YRhH6 (space group R-3m)
functional: DFT (PBEsol)
bulk modulus K: 84 GPa

Ca2LaPt2PdGe3 (space group Amm2)
functional: DFT (r2SCAN)
cell volume per atom: 20.3 Å3/atom

cubic pyrochlore Ca₂Ta₂O₇, uniaxial strain ε = -1% along [110]
functional: hybrid DFT (HSE06)
cell volume per atom: 12.9 Å3/atom
experimental value: unstrained Ca2Ta2O7 (Fd-3m): volume = 12.67 Å³/atom (diffraction)

Mo₅V₃ intermetallic (space group Cmmm, No. 65)
functional: DFT (r2SCAN)
reflectance (589 nm): 60.54 %
index of refraction at 193 nm: 0.743

sodium copper fluoride Na₂CuF₄ (space group P2₁/c, No. 14)
functional: DFT (PBEsol)
largest on-site spin moment: 0.705 Bohr magnetons

molybdenum chromium carbide Mo₂Cr₃C₂ (space group C2/m, No. 12), uniaxial strain ε = +1.2% along [100]
functional: AM05
remark: doubtful: the average over energy may be far from the value at the Fermi level itself, and can even change the other way
density of states within about 0.2 eV of the Fermi energy: 0.693 states/eV per atom

ZnPbSeTe (space group P3m1, No. 156)
functional: PBEsol+D3(BJ)
hole effective mass (harmonic mean over directions): 0.335 mₑ

chalcopyrite AgInTe₂, P = 1 GPa
functional: mTASK
calculated VBM–CBM gap: 1.06 eV
experimental value: AgInTe2 (I-42d) at ambient pressure: band gap = 0.96 eV